hybrid DFT (HSE06) predicts that SbTaO4 (Cmc21) has a computed band gap of 3.82 eV. Measurements on SbTaO4 (Pna21) find a band gap of 3.7 eV (powder, diffuse reflectance).
hybrid DFT (HSE06) predicts that a (010)-oriented surface of monoclinic FePdSb$_{4}$ (No. 14) (slab thickness = 6.4 Å) (remark: doubtful: the cells may differ in a second way, such as a distortion that only some of them made, so their differences needn't come from the stated change) has a work function φ of 4.51 eV.